* Al3AsPSb (#156): PBEsol (remark: without LO-TO splitting) highest zone-center phonon 425 cm⁻¹
* Br3Te (#8), at 2 gigapascals: r2SCAN+D3(BJ) (remark: without LO-TO splitting) highest zone-center phonon 232 cm⁻¹
* As2Ca4ClI (#166): r²SCAN (remark: without LO-TO splitting) highest zone-center phonon 240 cm⁻¹
* W-Ir-Rh compound W2IrRh (#65): PBEsol (remark: without LO-TO splitting) highest zone-center phonon 224 cm⁻¹
* O3SiSr (#221), at 10 gigapascals: PBEsol (remark: without LO-TO splitting) highest zone-center phonon 682 cm⁻¹
* Pt2S3Se3Ti (#156), -4.5% (0001) biaxial strain, out-of-plane dimension fixed: rVV10 (remark: without LO-TO splitting) highest zone-center phonon 347 cm⁻¹
* Ag2In2SSe4Zn (#8): PBEsol (remark: without LO-TO splitting) highest zone-center phonon 321 cm⁻¹
* Ba-Cu-In compound BaCuIn (#187): r²SCAN (remark: without LO-TO splitting) highest zone-center phonon 138 cm⁻¹
* calcium aluminum oxide Ca3AlO (#221), ε = +1% along [110], all other strain components zero: r²SCAN (remark: without LO-TO splitting) highest zone-center phonon 288 cm⁻¹
* Li2RuIn (F-43m): PBEsol (remark: without LO-TO splitting) highest zone-center phonon 393 cm⁻¹
* Ta6RuCo (Pm-3): PBEsol (remark: without LO-TO splitting) highest zone-center phonon 274 cm⁻¹
* Ti-Ta-W compound TiTa2W3 (#123): PET-MAD-S 1.6 (machine-learned potential) (remark: without LO-TO splitting) highest zone-center phonon 263 cm⁻¹
* wolframite-type MoNiO4, -3% (001) biaxial strain, out-of-plane dimension fixed: PBEsol (remark: not the ground state; without LO-TO splitting) highest zone-center phonon 802 cm⁻¹; vs expt.: unstrained MoNiO4 (P2/c): highest zone-centre phonon = 852 cm⁻¹ (polycrystal, 295 K, Raman spectroscopy)
* magnesium cadmium oxide Mg3CdO4 (#47), +1.5% axial strain in the [100] direction: PBEsol (remark: without LO-TO splitting) highest zone-center phonon 559 cm⁻¹
* YTi2N3 (I4/mmm), on the lattice of YZr2N3: PBEsol (remark: without LO-TO splitting) highest zone-center phonon 524 cm⁻¹
* Be2F3I (#8): HSE06+D3 (remark: without LO-TO splitting) highest zone-center phonon 1030 cm⁻¹
* barium gallium tungsten oxide Ba3Ga2WO9 (#164): r²SCAN (remark: without LO-TO splitting) highest zone-center phonon 784 cm⁻¹
* calcium zinc silicide CaZn2Si2 (#139): PET-MAD-S 1.6 (machine-learned potential) (remark: without LO-TO splitting) highest zone-center phonon 445 cm⁻¹
* L12 Rh3Ta, -1.2% axial strain in the [001] direction: LDA (remark: without LO-TO splitting) highest zone-center phonon 236 cm⁻¹
* Pd-Cd compound Pd5Cd (#123): r²SCAN (remark: without LO-TO splitting) highest zone-center phonon 207 cm⁻¹
* NaIrTe2 (P63/mmc), -1.5% biaxial strain in the (0001) plane: PBE0 (remark: without LO-TO splitting) highest zone-center phonon 200 cm⁻¹
* LaMgNO (#26): r2SCAN+D3(BJ)-ATM (remark: without LO-TO splitting) highest zone-center phonon 543 cm⁻¹
* zinc-blende InSb, at 2 gigapascals: r²SCAN (remark: without LO-TO splitting) highest zone-center phonon 185 cm⁻¹; vs expt.: InSb (zinc blende, F-43m) at ambient pressure: highest zone-centre phonon = 180 cm⁻¹ (Raman spectroscopy)
* titanium selenide Ti2Se (#194): SevenNet-l3i5 (machine-learned potential) (remark: without LO-TO splitting) highest zone-center phonon 327 cm⁻¹
* W-Pt-Cd compound WPtCd (#129): MACE-MPA-0 (machine-learned potential) (remark: without LO-TO splitting) highest zone-center phonon 156 cm⁻¹
* AlAsCaO (#186): SOGGA11 (remark: without LO-TO splitting) highest zone-center phonon 783 cm⁻¹
* hexagonal B2Hf, +1.5% axial strain in the [11-20] direction: rev-vdW-DF2 (remark: without LO-TO splitting) highest zone-center phonon 797 cm⁻¹
* nickel zinc silicide Ni3ZnSi2 (#191): PBEsol (remark: without LO-TO splitting) highest zone-center phonon 433 cm⁻¹
* calcium cadmium zinc sulfide CaCd2Zn2S5 (#160): PBEsol (remark: without LO-TO splitting) highest zone-center phonon 360 cm⁻¹
* copper aluminum bromide CuAlBr4 (#82): PBEsol0 (remark: without LO-TO splitting) highest zone-center phonon 396 cm⁻¹
* Ca-Rh-Cu-Ga compound Ca2RhCuGa (#44), at 0.5 gigapascals: PBEsol (remark: without LO-TO splitting) highest zone-center phonon 236 cm⁻¹
* Nb2Ag (P4/nmm): MACE-MPA-0 (machine-learned potential) (remark: without LO-TO splitting) highest zone-center phonon 201 cm⁻¹